compound & space group & functional & remark & result & experiment \\
\hline
Sr2Y2Sn2S & I4/mmm & r²SCAN & - & imaginary dielectric function ε2 (interband only) at 0.5 eV 11; imaginary dielectric function ε2 (interband only) at 0.75 eV 5.2; imaginary dielectric function ε2 (interband only) at 1 eV 13; imaginary dielectric function ε2 (interband only) at 1.25 eV 14; imaginary dielectric function ε2 (interband only) at 1.5 eV 14; imaginary dielectric function ε2 (interband only) at 2 eV 13 & - \\
RbGeBr2F & P21/m & r²SCAN+rVV10 & - & ΔHf -1.6 eV/atom & - \\
CaRuRhSi2 & I-4m2 & r²SCAN & - & volume-normalised absorption cross-section of a small spherical particle in water over 400–700 nm 18 μm²/μm³; volume-normalised absorption cross-section of a small spherical particle in water over 700–1350 nm 6.6 μm²/μm³ & - \\
ThB12H12 & Cc & r²SCAN & - & single-crystal elastic constant C44 10.2 GPa; single-crystal elastic constant C55 9.7 GPa; single-crystal elastic constant C66 6.9 GPa; single-crystal elastic constant C15 3.6 GPa; single-crystal elastic constant C25 -3.3 GPa; single-crystal elastic constant C35 11.5 GPa & - \\
Sc3Pd2PtGa3 & P-62m & r²SCAN & - & color coordinate L* 80; CIELAB red-green coordinate a* -5; CIELAB b* 11; CIE 1976 a,b chroma 12 & - \\
CdCoFeF6 & P42nm & r²SCAN+U & - & mean Bader basin volume V_Bader of Cd 14.2 Å^3; mean Bader basin volume V_Bader of Co 9.5 Å^3; mean Bader basin volume V_Bader of Fe 10.0 Å^3; mean Bader basin volume V_Bader of F 13.9 Å^3 & - \\
zinc metagermanate (ZnGeO3) & Amm2 & r²SCAN & - & mean Bader basin volume V_Bader of Zn 10.4 Å^3; mean Bader basin volume V_Bader of Ge 8.2 Å^3; mean Bader basin volume V_Bader of O 15.9 Å^3 & - \\
Sc2Pt3Al5 & Cmc21 & r²SCAN & - & G-modulus 46.6 GPa; modulus of elasticity 125 GPa; negative ratio of transverse to axial strain 0.34; volumetric mass density 7.97 g/cm3; bulk modulus under hydrostatic loading 131 GPa; AU 0.51 & - \\
La2MgNi3Ga4 & P-4m2 & r²SCAN & - & dNN(Ni–Ga) 2.41 Å; dNN(Mg–Ga) 2.63 Å; dNN(La–Ni) 3.19 Å & - \\
weberite-type Sm3TaO7 & C2221 & r²SCAN shifted to the HSE06 gap & 4f levels left out & direct-transition absorption onset at α = 1 × 10⁴ cm⁻¹ 5.49 eV; calculated absorption threshold measured from the band-gap energy 0.37 eV; direct-transition absorption onset at α = 10 × 10⁴ cm⁻¹ 5.93 eV; 589 nm absorption coefficient due to k-conserving transitions 0.00 per μm; theoretical maximum power conversion efficiency of a 0.5 μm thick solar cell from direct absorption 0.0 % & - \\
Au2Cl3 & Fdd2 & r²SCAN+rVV10 & - & VB1–VB2 splitting in the spin channel of the VBM 0.04 eV & - \\
BaMg2InSn & P4/nmm & r²SCAN & - & ΔHf -0.5 eV/atom & - \\
RbNpH2Cl8 & P-1 & HSE06 & - & calculated band gap Eg 2.6 eV & - \\
K5PuO6 & C2/m & r²SCAN & - & volume per atom 18 Å3/atom & - \\
Mg2ZnIn2 & Amm2 & r²SCAN & - & volume per atom 21 Å3/atom & - \\
RbKCdO2 & I4mm & r²SCAN & - & calculated minimum direct band gap 2.08 eV & - \\
vacancy-ordered double perovskite rubidium hexabromotellurate(IV) & - & r²SCAN+rVV10 & - & calculated band gap Eg 2.0 eV & optical gap = 2.07 eV (powder, UV-visible absorption edge) \\
HfTi6In & Amm2 & r²SCAN & - & volume per atom 19 Å3/atom & - \\
Y5Te & Cm & r²SCAN & - & dNN(Y–Te) 3.06 Å; Y–Y nearest-neighbor distance 3.36 Å & - \\
Cs2NaScH6 & Fm-3m & r²SCAN & - & highest zero-field quadrupole resonance frequency of the H nuclei 0.021 MHz & - \\
CrPt2Si3 & Pmc21 & r²SCAN & - & D(EF) with spin-orbit interaction 0.12 per eV per atom; cohesive energy per atom with spin-orbit coupling (SOC) 5.12 eV/atom & - \\
ZrVP & P4/nmm & r²SCAN & - & reflectivity for light of wavelength 450 nm 54 %; reflectivity for light of wavelength 550 nm 56 %; reflectivity for light of wavelength 633 nm 55 %; reflectivity for light of wavelength 650 nm 56 % & - \\
CoTiV4O12 & C2 & r²SCAN+U & - & main component Vzz of the EFG tensor at Co -8.89 ×10²¹ V/m²; Co quadrupolar asymmetry parameter ηQ 0.31; size of the Co NMR quadrupolar coupling CQ 90.3 MHz; highest zero-field quadrupole resonance frequency of the Co nuclei 19.2 MHz; main component Vzz of the EFG tensor at Ti 2.12 ×10²¹ V/m²; Ti quadrupolar asymmetry parameter ηQ 0.57 & - \\
YPdIn2 & Cmcm & r²SCAN & - & dNN(Pd–In) 2.75 Å; dNN(Y–Pd) 2.99 Å & - \\